Q: What does HSE give for TiPt2Al5 [I4/mmm] (uniaxial [100] strain of +2.4%)?
A: The mean atomic volume is 15.3 Å³ per atom.

Q: What does PET-OMat-S (machine-learned potential) give for V3Te4 [R-3] (remark: doubtful: the cell is unstable against strain in DFT)?
A: The elastic modulus C11 is 32.86 GPa, the elastic modulus C12 is 37.83 GPa, the elastic modulus C13 is 23.94 GPa, the elastic modulus C33 is 54.99 GPa and the elastic modulus C44 is -7.66 GPa.

Q: What does r²SCAN give for Hf5W4 [P-3m1]?
A: The density of states N(E) averaged over approximately E_F ± 0.2 eV is 1.123 states/eV per atom.

Task: estimate the GGA-PBEsol result for MgHfNi4 [F-43m].
Answer: lowest zone-center optical phonon frequency (negative if imaginary) 114.6 cm-1

Task: estimate the rev-vdW-DF2 result for SiCl4 [I-43m].
Answer: theoretical E_g (direct) 5.669 eV

Q: What does r²SCAN give for α-silver gallium oxide (uniaxial [0001] strain of -0.8%)?
A: The strain-induced change in total energy is 1.050 meV/atom and the uniaxial stress σ (positive in tension) is -3.372 GPa.

Q: What does GGA-PBEsol give for RbAgSiCl6 [P312] (pressurized to 1 GPa)?
A: The theoretical E_g (direct) is 2.613 eV.

Task: estimate the SCAN+rVV10 result for PbS2 [I4/mcm].
Answer: mean atomic volume 23.4 Å³ per atom

Task: estimate the r²SCAN result for AgTlSiSe4 [I-4] (remark: doubtful).
Answer: hole eff. mass (directional harmonic avg.) 0.404 m_e

Task: estimate the PET-MAD-S 1.6 (machine-learned potential) result for InAl4BAs6 [P3m1].
Answer: E_form -0.35 eV per atom

Q: What does HSE give for gamma-nickel orthosilicate?
A: The mean atomic volume is 9.3 Å³ per atom.
In the lab, it shows a volume of 9.30 Å³/atom (296 K, diffraction).

Q: What does HSE06+BSE give for GeH3Cl (chlorogermane) [Cmc21] (pressurized to 2 GPa)?
A: The binding energy E_bind of the lowest momentum-direct exciton is 0.901 eV, the lowest bright exciton energy is 5.217 eV and the n(589 nm) with excitonic effects is 1.940.

Task: estimate the vdW-DF-cx result for WMoRuNi [Pmm2] (remark: doubtful: it includes the strain energy of another functional's geometry).
Answer: E_form 0.04 eV per atom

Q: What does r²SCAN give for V3IrNi3Si5 [R3m]?
A: The magnetic moment is 0.18 μB/atom.

Task: estimate the SG4 result for LiNbCoAl [F-43m] (uniaxial [110] strain of -2.4%).
Answer: optical transition energy (median) 2.170 eV, strain-induced change in total energy 6.278 meV/atom and uniaxial stress σ (positive in tension) -6.416 GPa

Task: estimate the r²SCAN result for In4Al3As4P3 [R3m].
Answer: effective mass of electrons 0.09 m_e